DFT results

yttrium tantalum oxide (YTaO₄) (space group P2₁) by MACE-MPA-0 (machine-learned potential) => mean atomic volume 12.3 A^3/atom [experiment: YTaO4 (P2/c): volume 12.22 Å³/atom (diffraction)]
ordered In₀.₅Ga₁.₅O₃ (space group R3) by SevenNet-l3i5 (machine-learned potential) => mean atomic volume 10.8 A^3/atom
SiGeN₂O (space group P2₁) by r2SCAN meta-GGA => mean atomic volume 12.8 A^3/atom
K5NaAu2O2 (space group I4/mmm) by MACE-MPA-0 (machine-learned potential) => mean atomic volume 27.6 A^3/atom
ordered Ta₀.₇₅Nb₀.₂₅N (space group C2) by rSCAN => mean atomic volume 10.9 A^3/atom
NiCuIn (space group P3m1) by PET-OMat-S (machine-learned potential) => mean atomic volume 14.4 A^3/atom
Sn2PbS3 (space group P-3m1) by DFT (PBE) => mean atomic volume 25.6 A^3/atom
ordered In₀.₅Ga₀.₅Sb (space group P3m1) by DFT (PBEsol) => mean atomic volume 31.4 A^3/atom
ordered Sc₀.₂₅Al₀.₇₅N (space group Pm3̄m) by DFT-LDA => mean atomic volume 9.0 A^3/atom
scandium aluminum gallium nitride (Sc₄AlGaN₆) (space group Cm) by DFT (PBEsol) => mean atomic volume 10.5 A^3/atom
pyrite-type SnO₂ (space group Pa3̄) by DFT-LDA => mean atomic volume 10.8 A^3/atom [experiment: SnO2 (P42/mnm): volume 11.91 Å³/atom (diffraction)]
WMo3Te3S2Se3 (space group Pm) by r²SCAN+rVV10 => mean atomic volume 21.9 A^3/atom
Ge₂Hf₃SiN₈ (space group Pm) by DFT (PBEsol) => mean atomic volume 14.0 A^3/atom
intermetallic Pd₅PtZnAl (space group P4/mmm) by DFT (PBEsol) => mean atomic volume 14.3 A^3/atom
ordered GaSe₀.₂₅S₀.₇₅ (space group Cm) by PBE+D3(BJ) => mean atomic volume 22.5 A^3/atom
HfSi₄C₅ (space group I4̄) by r2SCAN meta-GGA => mean atomic volume 11.3 A^3/atom
manganese iridium silicide (MnIrSi) (space group Pnma) by PET-OMat-S (machine-learned potential) => mean atomic volume 14.0 A^3/atom
vacancy-ordered double perovskite K₂PtBr₆ by r2SCAN meta-GGA => mean atomic volume 31.0 A^3/atom [experiment: volume 30.80 Å³/atom (diffraction)]
yttrium aluminum tin germanide (Y₂AlSnGe₂) (space group C2/m) by DFT (PBE) => mean atomic volume 22.2 A^3/atom
Ti₂HfCN₂ (space group P3̄m1) by DFT (PBEsol) => mean atomic volume 10.3 A^3/atom
Al₃NP₂ (space group Pm) by MACE-MPA-0 (machine-learned potential) => mean atomic volume 16.6 A^3/atom
hexagonal FeGe (space group P6/mmm) by CHGNet 0.3.0 (machine-learned potential) => mean atomic volume 14.4 A^3/atom [experiment: FeGe (P213): volume 12.89 Å³/atom (diffraction)]
CuBiTeSe (space group Pmc2₁) by DFT (PBE) => mean atomic volume 29.3 A^3/atom
TiMoRe2 (space group Fm-3m) by DFT (PBE) => mean atomic volume 15.2 A^3/atom
ordered Hf₀.₅Ti₀.₅O₂ (space group Pmn2₁) by DFT (PBE) => mean atomic volume 11.7 A^3/atom
InPN₂O (space group Cm) by DFT (PBEsol) => mean atomic volume 13.2 A^3/atom
yttrium oxide (Y₂O₃) (space group R3̄c) by SevenNet-0 (machine-learned potential) => mean atomic volume 15.0 A^3/atom [experiment: Y2O3 (Ia-3): volume 15.07 Å³/atom (298 K, diffraction)]
GeCSi₁₀ (space group Cm) by DFT-LDA => mean atomic volume 17.8 A^3/atom
strontium copper oxide (Sr₂CuO₃) (space group Immm) by SevenNet-0 (machine-learned potential) => mean atomic volume 14.9 A^3/atom [experiment: volume 14.54 Å³/atom (diffraction)]
Fe3Co2Ni (space group Cmmm) by MEAM (force field) (remark: doubtful: it relaxed to a cell whose proportions differ from the given one's by over 8%) => mean atomic volume 11.6 A^3/atom
scandium silver germanide (ScAgGe) (space group P6̄2m) by PET-MAD-S 1.6 (machine-learned potential) => mean atomic volume 18.3 A^3/atom
potassium nickel sulfide (KNiS₂) (space group C2/c) by DFT (PBE) => mean atomic volume 23.7 A^3/atom